DFT-PBEsol predicts that MgCdZn2O4 [Pm] (-1% biaxial strain in the (010) plane) (remark: without LO-TO splitting) has a top zone-centre optical mode of 592 1/cm.

EAM (force field) gives Ta5Pd [C2/m] (remark: without LO-TO splitting) a top zone-centre optical mode of 171 1/cm.

DFT (LDA) gives orthorhombic AuS2Br [C222_1, #20] (remark: doubtful: it relaxed to a cell whose proportions differ from the given one's by over 8%; without LO-TO splitting) a top zone-centre optical mode of 622 1/cm.

EAM (force field) predicts that rhombohedral Mo2Co3 [R-3m, #166] (remark: without LO-TO splitting) has a top zone-centre optical mode of 251 1/cm.

PET-OMat-S (machine-learned potential) predicts that Mg3CdPbO6 [R3m] (remark: without LO-TO splitting) has a top zone-centre optical mode of 598 1/cm.

DFT (r2SCAN) gives hexagonal UIr3B2 [P6/mmm, #191] (+1.5% [0001] uniaxial strain) (remark: doubtful; without LO-TO splitting) a top zone-centre optical mode of 606 1/cm.

PET-OMat-S (machine-learned potential) gives monoclinic Pt4Zr4CN [C2/m, #12] (remark: without LO-TO splitting) a top zone-centre optical mode of 614 1/cm.

DFT (r2SCAN) gives tetragonal Mn2Fe5Zn [I4/mmm, #139] (remark: doubtful: it relaxed to a cell whose proportions differ from the given one's by over 8%; without LO-TO splitting) a top zone-centre optical mode of 297 1/cm.

PET-OMat-S (machine-learned potential) gives tetragonal FeNi5 [P4/mmm, #123] (remark: without LO-TO splitting) a top zone-centre optical mode of 287 1/cm.

HSE06+D3(BJ) gives triclinic C34H20F4O2 [P-1, #2] (under an applied pressure of 6 GPa) (remark: without LO-TO splitting) a top zone-centre optical mode of 3311 1/cm.

PET-OMat-S (machine-learned potential) gives rhombohedral NiCu6 [R-3, #148] (remark: without LO-TO splitting) a top zone-centre optical mode of 240 1/cm.

PET-OMat-S (machine-learned potential) predicts that hexagonal Hf2CrN [P6_3/mmc, #194] (remark: not the ground state; without LO-TO splitting) has a top zone-centre optical mode of 475 1/cm.

PET-OMAD-S (machine-learned potential) predicts that orthorhombic Sc4Sb3Se [Cmmm, #65] (remark: without LO-TO splitting) has a top zone-centre optical mode of 257 1/cm.

SevenNet-0 (machine-learned potential) predicts that K2ZnGeSe4 [P4/nbm] (remark: without LO-TO splitting) has a top zone-centre optical mode of 254 1/cm.

SevenNet-0 (machine-learned potential) gives trigonal Sc3PBi2 [P-3m1, #164] (remark: without LO-TO splitting) a top zone-centre optical mode of 290 1/cm.

DFT-PBEsol predicts that orthorhombic AgHg2InS4 [Pmn2_1, #31] (remark: without LO-TO splitting) has a top zone-centre optical mode of 309 1/cm.

DFT-PBEsol predicts that cubic YGaCl6 [Fm-3m, #225] (remark: without LO-TO splitting) has a top zone-centre optical mode of 355 1/cm.

MACE-MPA-0 (machine-learned potential) gives trigonal CaMgCu2Sb2 [P-3m1, #164] (remark: without LO-TO splitting) a top zone-centre optical mode of 207 1/cm.

DFT-PBEsol gives monoclinic Hg2Tl4SeTe [P2/m, #10] (remark: without LO-TO splitting) a top zone-centre optical mode of 102 1/cm.

MACE-MPA-0 (machine-learned potential) predicts that rhombohedral Sc2MoS [R-3m, #166] (remark: without LO-TO splitting) has a top zone-centre optical mode of 266 1/cm.

PET-OMat-S (machine-learned potential) gives GeC [P3m1] (at 5 GPa) (remark: without LO-TO splitting) a top zone-centre optical mode of 777 1/cm.

DFT-PBEsol gives cubic ErPdAs [F-43m, #216] (remark: without LO-TO splitting) a top zone-centre optical mode of 154 1/cm.

MACE-MPA-0 (machine-learned potential) gives rhombohedral DyAgCu3Au [R3m, #160] (remark: without LO-TO splitting) a top zone-centre optical mode of 244 1/cm.

DFT-PBEsol predicts that orthorhombic V4CdO10 [Amm2, #38] (remark: without LO-TO splitting) has a top zone-centre optical mode of 1074 1/cm.

Stillinger-Weber (force field) gives rhombohedral Zn7S5SeTe [R3m, #160] (remark: without LO-TO splitting) a top zone-centre optical mode of 454 1/cm.

MACE-MPA-0 (machine-learned potential) predicts that rhombohedral Cd3Y2O6 [R3m, #160] (remark: without LO-TO splitting) has a top zone-centre optical mode of 549 1/cm.

DFT-PBEsol gives trigonal Cd2Be2SSe3 [P3m1, #156] (remark: without LO-TO splitting) a top zone-centre optical mode of 592 1/cm.

DFT-PBEsol gives tetragonal Sc4CGa2 [I4/mmm, #139] (remark: without LO-TO splitting) a top zone-centre optical mode of 557 1/cm.

PET-MAD-S 1.6 (machine-learned potential) gives rhombohedral TaMo6 [R-3m, #166] (remark: without LO-TO splitting) a top zone-centre optical mode of 201 1/cm.

DFT-PBEsol predicts that monoclinic Sc3Au2Zn2In2 [Cm, #8] (remark: without LO-TO splitting) has a top zone-centre optical mode of 229 1/cm.

DFT-PBEsol gives cubic YAgCuIn [F-43m, #216] (remark: without LO-TO splitting) a top zone-centre optical mode of 176 1/cm.

DFT-PBEsol predicts that tetragonal BaMoO4 [I4_1/amd, #141] (remark: without LO-TO splitting) has a top zone-centre optical mode of 905 1/cm. When BaMoO4 (I41/a) is measured, the highest zone-centre phonon is 892 cm⁻¹ (spontaneous Raman).